Simulation summary

When the (110) face of monoclinic Sc$_4$GeO$_8$ (C2/m, #12) (8.9 Å thick film) is calculated with EV93, the electron affinity is 1.82 eV.

We ran MACE-MPA-0 (machine-learned potential) on neutral Ge$_{Ir}$ in orthorhombic IrGeP (Pmn2$_1$, #31) (24-atom supercell, referenced to the pure elements) and found that its formation energy is 2.22 eV.

We ran r²SCAN on hexagonal HgP$_2$ (P6$_3$/mmc, #194) (remark: doubtful: it includes the strain energy of another functional's geometry) and found that its E$_f$ is 0.04 eV atom⁻¹.

We ran HSE12s on the (11$\bar{2}$0) face of rhombohedral Ag$_3$Cu$_2$Al$_3$ (R3m, #160) (4.2 Å thick film) and found that its calculated band gap is 0.00 eV.

When tetragonal Mg$_2$STe (I$\bar{4}$2d, #122) is calculated with PET-OMAD-S (machine-learned potential), the average volume per atom is 27.4 Å^3/atom.

We ran r2SCAN-L on Hf$_{La}$ in hexagonal LaAg$_2$Al$_3$ (P6/mmm, #191) (1 out of 9) and found that its electronic density of states near the Fermi level (within about 0.4 eV) is 0.316 states/eV per atom.

We ran r²SCAN on neutral Sn$_{Bi}$ in trigonal Sr$_3$PdSn$_3$Bi$_2$ (P31m, #157) (calculated in a cell of 27 atoms) and found that its mean outward relaxation of the nearest neighbours around the defect is -0.044 Å and its largest atomic shift in the host crystal is 0.111 Å.

When the (110) face of monoclinic BaI$_2$O$_6$ (C2/c, #15) (12.3 Å thick film) is calculated with HLE16, the VBM depth below vacuum is 8.26 eV.

We ran MEAM (force field) on orthorhombic Fe$_2$CoNi$_3$ (Cmmm, #65) and found that its compression modulus is 191 GPa.

When neutral v$_{B}$ in orthorhombic PbGaBO$_4$ (Pnma, #62) (28-atom supercell, referenced to the pure elements) is calculated with PBEsol, the formation energy is 10.39 eV.

We ran BEEF-vdW on LaFeO3 (Imma) and found that its electronic density of states near the Fermi level (within about 0.4 eV) is 0.585 states/eV per atom, its spin polarization P close to the Fermi level is -53.11 % and its max. atomic spin moment m$_s$ is 3.264 μ_B. In experiments on LaFeO3 (Pnma), the ordered moment is 4.65 μB (for Fe, 43 K, neutron powder diffraction).

When orthorhombic Mn$_2$Pt$_6$Ni (Fmmm, #69) is calculated with PBEsol (remark: not the ground state), the average volume per atom is 14.0 Å^3/atom.